According to r²SCAN+D3(BJ), Ta2CuAl5 in P4/mmm has a formation energy from the elements of -0.23 eV atom⁻¹.
According to WC, NbGe3 in #139 has a formation energy from the elements of 0.07 eV atom⁻¹.
At the DFT-PBE level, TiTaAl2 in #47 shows a formation energy from the elements of -0.33 eV atom⁻¹.
At the DFT-r2SCAN level, WCSi in #107 shows a formation energy from the elements of 0.52 eV atom⁻¹.
According to DFT-PBEsol, Ti3RuOs2 in P-3m1 has a formation energy from the elements of -0.73 eV atom⁻¹.
According to DFT-PBEsol, B2 PdMg has a formation energy from the elements of -0.69 eV atom⁻¹.
According to DFT-PBEsol, TiNbN2 in #187 has a formation energy from the elements of -1.46 eV atom⁻¹.
According to DFT-PBEsol, CaSn2Sb2 in #164 has a formation energy from the elements of -0.26 eV atom⁻¹.
According to DFT-PBEsol, ZrHfC2 in P4/mmm has a formation energy from the elements of -0.97 eV atom⁻¹.
At the DFT-r2SCAN level, HfTaNbN3 in I4mm shows a formation energy from the elements of -1.36 eV atom⁻¹.
At the DFT-PBE level, WRuN in #129 shows a formation energy from the elements of -0.03 eV atom⁻¹.
At the PBE+D3(BJ) level, ZnSiN2 in #156 shows a formation energy from the elements of -0.58 eV atom⁻¹.
According to r²SCAN+rVV10, SiSn in Imm2 has a formation energy from the elements of 0.22 eV atom⁻¹.
At the LAK level, Mg4Ag3AuSb4 in #215 (remark: doubtful: it includes the strain energy of another functional's geometry) shows a formation energy from the elements of -0.17 eV atom⁻¹.
At the DFT-PBEsol level, TaN in #186 shows a formation energy from the elements of -0.88 eV atom⁻¹. In experiments on TaN (phase not stated), the formation enthalpy is -58.2 kcal/mol (298 K).
At the MACE-MPA-0 (machine-learned potential) level, Ta2Mo2CN in #119 shows a formation energy from the elements of -0.39 eV atom⁻¹.
At the DFT (LDA) level, InAl2P2Sb in #119 shows a formation energy from the elements of -0.28 eV atom⁻¹.
At the PBE+D3(BJ) level, InSn3 in #139 shows a formation energy from the elements of 0.00 eV atom⁻¹.
According to DFT-PBEsol, calcite-type CdCO3 has a formation energy from the elements of -1.42 eV atom⁻¹. Experimentally, it has a formation enthalpy of -754 kJ/mol (trigonal).
According to r²SCAN+SOC, Ru3Ag in P4/mmm (remark: doubtful: it includes the strain energy of another functional's geometry) has a formation energy from the elements of 0.38 eV atom⁻¹.
At the PET-OMAD-S (machine-learned potential) level, CsCl-type RhAl shows a formation energy from the elements of -1.10 eV atom⁻¹. In experiments on it, the formation enthalpy is -212.7 kJ/mol (powder, direct synthesis calorimetry).
At the DFT-PBEsol level, RuGe2 in #139 shows a formation energy from the elements of -0.02 eV atom⁻¹.
At the DFT-PBEsol level, NiPt3Al4 in #229 shows a formation energy from the elements of -0.87 eV atom⁻¹.
According to SevenNet-0 (machine-learned potential), ZrAgCuAl in #99 has a formation energy from the elements of -0.21 eV atom⁻¹.
According to PET-MAD-S 1.6 (machine-learned potential), In2AlP2Sb in #119 has a formation energy from the elements of -0.37 eV atom⁻¹.
According to DFT-r2SCAN, Ba2AsCl in #166 has a formation energy from the elements of -2.01 eV atom⁻¹.
At the DFT-PBEsol level, Cu3Ir in #221 shows a formation energy from the elements of 0.12 eV atom⁻¹.
According to PET-MAD-S 1.6 (machine-learned potential), MoTaC2 in R3m has a formation energy from the elements of 0.09 eV atom⁻¹.
According to DFT-PBEsol, TaVC2 in #160 has a formation energy from the elements of 0.05 eV atom⁻¹.
According to PBE+D3(BJ), B1 BeO has a formation energy from the elements of -2.35 eV atom⁻¹. Experiment gives BeO (P63mc) a formation enthalpy of -610 kJ/mol (298 K).
At the DFT-PBEsol level, Ta2TiC3 in #139 shows a formation energy from the elements of -0.81 eV atom⁻¹.
According to DFT-PBEsol, RuRhAgTi in #216 has a formation energy from the elements of -0.07 eV atom⁻¹.